With DFT (PBEsol), we obtain for B2 RuAl (Pm-3m) a lattice constant a of 2.976 Å, a density of 8.066 g/cm³ and a mean distance to the nearest neighbour of 2.577 Å. Measurements on RuAl (Pm-3m) find a = 2.992 Å (diffraction) and a density of 7.87 g/cm³ (CsCl type (B2), theoretical density).

With PW91, we obtain for MnPdCoPt5 (Pmm2) a net magnetic moment of 0.88 μB/atom.

With rigid-ion Morse (force field), we obtain for Sr2TiSnO6 (Fm-3m) (+1% equibiaxial strain in (110)) a volume of 12.9 Å³/atom.

Calculations on ZnHgSSe (Pmm2) with Stillinger-Weber (force field) yield a volume of 23.9 Å³/atom.

With MACE-MPA-0 (machine-learned potential), we obtain for CuCNSe (R3m) (remark: without LO-TO splitting) a highest zone-center phonon frequency of 2205 cm-1.

With DFT (PBE), we obtain for Mg2LaNi6Cu3 (P63/mmc) a lattice constant a of 4.983 Å and a lattice constant c of 15.77 Å.

With DFT (PBE), we obtain for ZnSiO3 (R32) an elastic constant C33 of 407.1 GPa and an elastic constant C44 of 77.69 GPa.

Calculations on gray Se (external pressure of 4 GPa) with r2SCAN+D3(BJ) yield a lattice constant a of 3.953 Å, a lattice constant c of 5.095 Å, a density of 5.707 g/cm³, a mean distance to the nearest neighbour of 2.407 Å, a shortest distance from Se to its first shell of neighbours of 2.407 Å and a longest distance from Se to its first shell of neighbours of 2.407 Å. When Se (grey, P3121) at ambient pressure is measured, the density is 4.8 g/cm³ (298 K). When Se (hexagonal, P3121) at ambient pressure is measured, a = 4.36 Å (298 K).